DFT results

When unstrained SiO2 (P42/mnm) is measured, the optical gap is 8.75 eV (single crystal, 290 K, optical absorption threshold). With r²SCAN, we obtain for beta-cristobalite SiO2 (No. 122) ((110) plane strained biaxially by -1.5%) a calculated E_g^dir of 6.639 eV. When SiC (F-43m) is measured, the smallest direct gap is 6.0 eV (3C, 298 K). With HSE06, we obtain for 3C-SiC (No. 216) a calculated E_g^dir of 5.755 eV. As measured, GaAs (F-43m) has a band gap of 1.43 eV (sphalerite, at Γ). Calculations on GaAs with GW (G₀W₀@PBE) yield a calculated E_g^dir of 1.351 eV. Measurements on unstrained ZnSe (F-43m) find a band gap of 2.82 eV. Calculations on ZnSe (under biaxial strain of -2.4% in the (001) plane, other dimensions fixed) with GW (G₀W₀@PBE) yield a calculated E_g^dir of 2.599 eV. In the lab, RbF (Fm-3m) at ambient pressure shows a band gap of 10.3 eV. Calculations on rock-salt RbF (external pressure of 3 GPa) with HSE06@PBE yield a calculated E_g^dir of 8.419 eV. Experimentally, BN (hexagonal (h-BN), P63/mmc) has a smallest direct gap of 6.45 eV (film, doped, 300 K, photocurrent excitation spectroscopy). Calculations on c-BN with GW (G₀W₀@PBE) yield a calculated E_g^dir of 11.07 eV. With PBEsol, we obtain for BeZnS2 (No. 115) a calculated E_g^dir of 3.058 eV. With LAK, we obtain for alpha-MgH2 (P42/mnm) (at 5 GPa) a calculated E_g^dir of 5.729 eV. Measurements on LiCl (Fm-3m) find a band gap of 9.4 eV (NaCl structure). Calculations on rock-salt LiCl (Fm-3m) with GW (G₀W₀@LDA) yield a calculated E_g^dir of 9.263 eV. Calculations on AlB2N2P (P3m1) (-2% biaxial strain in the (0001) plane) with HSEsol yield a calculated E_g^dir of 2.364 eV. With LDA, we obtain for half-Heusler TiCoAs a calculated E_g^dir of 2.156 eV. Experimentally, CuCl (F-43m) has a band gap of 3.5 eV (direct, approximate). With r2SCAN0, we obtain for wurtzite CuCl (P63mc) a calculated E_g^dir of 3.447 eV.